DFT results

[SevenNet-l3i5+D3(BJ) (machine-learned potential)] 4H-silicon carbide, starting from the P63mc structure: volume = 10.3 Å³/atom; vs observed: SiC (24-layer polytype, R3m): volume 10.37 Å³/atom (diffraction)
[r2SCAN] CoPd3Ge2 in #38: volume = 14.9 Å³/atom
[PET-MAD-S 1.6 (machine-learned potential)] NiAs-type titanium monosulfide: volume = 14.9 Å³/atom; vs observed: volume 15.18 Å³/atom (diffraction)
[MACE-MPA-0 (machine-learned potential)] CoNiGe2 in #26, -1% [010] uniaxial strain: volume = 13.4 Å³/atom
[PET-MAD-S 1.6+D3(BJ) (machine-learned potential)] Al4TeSe2S in P3m1: volume = 25.4 Å³/atom
[PBEsol] HfZrN2 in R-3m: volume = 11.6 Å³/atom
[rev-vdW-DF2] 3R-MoSSe in R3m: volume = 19.4 Å³/atom
[PBEsol] MnCoB2 in I-4m2: volume = 7.8 Å³/atom
[PBE+D3] Sb2Se2Te in #166: volume = 28.9 Å³/atom; vs observed: Sb2Se2Te (R3m): volume 28.79 Å³/atom (diffraction)
[LDA] LaGe2 (lanthanum digermanide) in #191: volume = 22.7 Å³/atom
[SevenNet-0 (machine-learned potential)] GeSi2N4 in #11, -0.5% [001] uniaxial strain: volume = 11.2 Å³/atom
[r2SCAN] LiIrGa2 in #225: volume = 13.7 Å³/atom; vs observed: volume 13.53 Å³/atom (diffraction)